Computed values

When Sb substituting for P in HgAsP [P3m1] (1 in 9) is calculated with r2SCAN+D3(BJ), the lattice constant a is 3.454 Å, the lattice constant c is 7.357 Å, the mean distance from the doped site to its 3 nearest neighbours is 2.672 Å and the change in volume per atom is 1.389 %. We ran HSEsol on the (100) surface of InAl4PSb4 [I-4] (14.4 Å film) and found that its computed smallest direct gap is 0.994 eV. We ran DFT-PBEsol on NbMoSi (101̄0) [#189] (film 11.9 angstroms in thickness) and found that its density of states within about 0.2 eV of the Fermi level is 0.597 states/eV per atom. We ran DFT-r2SCAN on C substituting for B in SrCaPt8B2 [P6/mmm] (16.7% C) and found that its lattice constant a is 5.505 Å, its lattice constant c is 7.506 Å, its mean distance from the doped site to its 6 nearest neighbours is 2.151 Å and its change in volume per atom is -0.213 %. We ran DFT-HSE06 on Nb substituting for V (site 1 of 4) in V2O3F3 [P1] (1 in 12) and found that its substitution energy is -1.51 eV. We ran vdW-DF3-opt1 on MgZn₂O₃ (010) [#31] (film 9.6 angstroms in thickness) and found that its electron affinity is 3.86 eV. We ran rev-vdW-DF2 on TaSnSe₂ [#194] (remark: doubtful) and found that its density of states within about 0.2 eV of the Fermi level is 0.414 states/eV per atom. When Ru2PtNiAl4 [P4mm] is calculated with r2SCAN+rVV10, the density of states within about 0.4 eV of the Fermi level is 0.397 states/eV per atom. When the (100) surface of NaFe2Sb2 [I4/mmm] (3.5 Å film) is calculated with DFT (LDA), the net moment is 1.02 μB/atom. When In on the Ag site (8-fold site) in Mg₅Ag₄Cu [#123] (1 out of 16) is calculated with DFT-r2SCAN, the lattice constant a is 3.234 Å, the lattice constant c is 16.87 Å, the mean distance from the doped site to its 8 nearest neighbours is 2.965 Å and the change in volume per atom is 1.039 %. We ran DFT-HSE06 on CoRh2Se4 [Fd-3m] and found that its computed band gap is 0.00 eV. When Ru on the Ir site in BaIrNiSi₂ [#119] (1 out of 5) is calculated with DFT-PBEsol, the substitution energy is 0.29 eV. We ran DFT-r2SCAN on Ta₂Mo₅ (101) [#139] (film 9.4 angstroms in thickness) and found that its work function is 3.67 eV. When a neutral As vacancy (site 3 of 3) in InGa5As3Sb3 [Pmm2] (24-atom cell, from the pure elements) is calculated with PET-OMat-S+D3(BJ) (machine-learned potential), the defect formation energy is 2.66 eV. We ran WC on a neutral Ag vacancy in Au3Ag [Cmmm] (32-atom cell, Au-rich) (remark: doubtful: it includes the strain energy of another functional's geometry) and found that its defect formation energy is 1.07 eV. We ran DFT-r2SCAN on the neutral Ga vacancy (site 1 of 4) in Ga₄BAs₅ [#160] (supercell size: 40 atoms) and found that its mean outward shift of the defect site's first shell of neighbours is -0.177 Å and its largest shift of a host atom is 0.266 Å. When WFe₃Si₂ [#123] is calculated with DFT-r2SCAN, the density of states within about 0.4 eV of the Fermi level is 0.487 states/eV per atom. We ran DFT-PBEsol on Zr3In [P63/mmc] and found that its volume is 21.6 Å³/atom. Experiment gives Zr3In (Pm-3m) a volume of 22.18 Å³/atom (diffraction). We ran r2SCAN-L on PtNiRu₂ [#99] (remark: doubtful) and found that its density of states within about 0.4 eV of the Fermi level is 1.181 states/eV per atom. We ran rev-vdW-DF2 on Hf₂CSe [#194] and found that its density of states within about 0.2 eV of the Fermi level is 0.174 states/eV per atom. When a two-dimensional crystal of SnSe (tin selenide) [#11] (1-layer slab) is calculated with r2SCAN+rVV10, the energy of formation is -0.32 eV/atom. We ran DFT-HSE06 on Pd₃AgZn (001) [#12] (film 7.0 angstroms in thickness) and found that its density of states within about 0.2 eV of the Fermi level is 0.250 states/eV per atom. When the (110) surface of CaY4Rh5 [P4/mmm] (9.6 Å film) is calculated with DFT-r2SCAN, the work function is 3.53 eV. We ran DFT (LDA) on Sr₂TiSnO₆ [#225] and found that its energy of formation is -3.06 eV/atom.